{"compound": "tetragonal LaY2In", "space_group": "P4/mmm, no. 123", "method": "MACE-MPA-0 (machine-learned potential)", "volume [Å^3/atom]": 30.8}
{"compound": "orthorhombic TiNbGaAl", "space_group": "Pmmm, no. 47", "system": "+1% biaxial strain in the (100) plane", "method": "DFT-HSE06", "volume [Å^3/atom]": 16.1}
{"compound": "Na3In2GaO6", "space_group": "P-31m", "system": "+2% uniaxial strain along [0001]", "method": "r2SCAN+rVV10+SOC", "volume [Å^3/atom]": 12.0}
{"compound": "tetragonal MgHgS2", "space_group": "P-4m2, no. 115", "method": "revM06", "volume [Å^3/atom]": 24.2}
{"compound": "PdPt3Te4", "space_group": "C2/m", "method": "PET-MAD-S 1.6 (machine-learned potential)", "volume [Å^3/atom]": 21.9}
{"compound": "hexagonal Ni3In2Sb", "space_group": "P6/mmm, no. 191", "method": "r2SCAN+SOC", "volume [Å^3/atom]": 17.0}
{"compound": "tetragonal AuO", "space_group": "P42/mmc, no. 131", "method": "MS-B86bl", "volume [Å^3/atom]": 15.3}
{"compound": "cubic MgZr3O", "space_group": "Pm-3m, no. 221", "method": "PBEsol+U", "volume [Å^3/atom]": 17.8}
{"compound": "tetragonal MnCo2Pd", "space_group": "P4mm, no. 99", "system": "at 6 GPa", "method": "PET-OMat-S (machine-learned potential)", "volume [Å^3/atom]": 12.4}
{"compound": "BaAsH", "space_group": "P21/m", "method": "PBEsol+D3", "volume [Å^3/atom]": 24.5}
{"compound": "BaScAgS2Se", "space_group": "Cmcm", "method": "SevenNet-0 (machine-learned potential)", "volume [Å^3/atom]": 24.1}
{"compound": "hexagonal Ti6GaAs2", "space_group": "P-62m, no. 189", "method": "DFT-r2SCAN", "volume [Å^3/atom]": 16.1}
{"compound": "tetragonal BaSr3Ni4Si4", "space_group": "I4mm, no. 107", "system": "+0.75% biaxial strain in the (100) plane", "method": "optPBE-vdW", "volume [Å^3/atom]": 24.6}
{"compound": "monoclinic SiO2", "space_group": "P21, no. 4", "system": "at 8 GPa", "method": "non-SCC DFTB (tight binding)", "volume [Å^3/atom]": 10.8, "expt.": "SiO2 (P3221) at ambient pressure: volume 12.55 Å³/atom (diffraction)"}
{"compound": "tetragonal PbTiO3", "space_group": "P4mm", "method": "DFT-r2SCAN", "volume [Å^3/atom]": 13.0, "expt.": "volume 12.63 Å³/atom (diffraction)"}
{"compound": "tetragonal Y2PtAu", "space_group": "P4/mmm, no. 123", "method": "SCAN", "volume [Å^3/atom]": 21.6}
{"compound": "tetragonal Sr5LaMg2Ag4", "space_group": "I4/mmm, no. 139", "method": "DFT-r2SCAN", "volume [Å^3/atom]": 31.4}
{"compound": "SrSi2-type BaSi2", "system": "-1.2% biaxial strain in the (001) plane", "method": "PET-OMat-S (machine-learned potential)", "volume [Å^3/atom]": 25.6, "expt.": "unstrained BaSi2 (P-3m1): volume 25.20 Å³/atom (diffraction)"}
{"compound": "tetragonal Rh5Ir", "space_group": "P4/mmm, no. 123", "method": "MS-PBEl", "volume [Å^3/atom]": 13.7}
{"compound": "tetragonal ZnTl2SnAs4", "space_group": "I-42m, no. 121", "method": "DFT-r2SCAN", "volume [Å^3/atom]": 27.9}
{"compound": "monoclinic Sr2HfSnO6", "space_group": "C2/m, no. 12", "method": "DFT-r2SCAN", "volume [Å^3/atom]": 13.5}
{"compound": "rhombohedral In4Ga3P3As4", "space_group": "R3m, no. 160", "system": "-3% uniaxial strain along [0001]", "method": "DFT-PBEsol", "volume [Å^3/atom]": 24.2}
{"compound": "rhombohedral ZnPbPAs", "space_group": "R3m, no. 160", "method": "rSCAN", "volume [Å^3/atom]": 25.3}
{"compound": "rhombohedral Hf5C2Ge2Sn", "space_group": "R3m, no. 160", "method": "DFT-PBEsol", "volume [Å^3/atom]": 19.9}
{"compound": "tetragonal TaMoVCrC2", "space_group": "P4mm, no. 99", "method": "LAK", "volume [Å^3/atom]": 11.8}
{"compound": "trigonal InGa2Al3Sb6", "space_group": "P3m1, no. 156", "system": "+2% biaxial strain in the (11-20) plane", "method": "AM05", "volume [Å^3/atom]": 31.0}
{"compound": "tetragonal Ta3W2Mo", "space_group": "P4/mmm, no. 123", "method": "PET-OMat-S (machine-learned potential)", "volume [Å^3/atom]": 17.0}
{"compound": "orthorhombic InAl2N3", "space_group": "Imm2, no. 44", "system": "+1% biaxial strain in the (010) plane", "method": "GAM", "volume [Å^3/atom]": 12.5}
{"compound": "trigonal Ga3P2As", "space_group": "P3m1, no. 156", "method": "DFT-r2SCAN", "volume [Å^3/atom]": 21.0}
{"compound": "InGaAl4N4P2", "space_group": "Cm", "method": "DFT-r2SCAN", "volume [Å^3/atom]": 14.4}
{"compound": "tetragonal Cu2InGaSe4", "space_group": "I-4, no. 82", "system": "+2% uniaxial strain along [110]", "method": "SevenNet-0 (machine-learned potential)", "volume [Å^3/atom]": 24.1}
{"compound": "anatase TiO2", "system": "+1.6% uniaxial strain along [001]", "method": "DFT-HSE06", "volume [Å^3/atom]": 11.4, "expt.": "unstrained TiO2 (I41/amd): volume 12.01 Å³/atom (diffraction)"}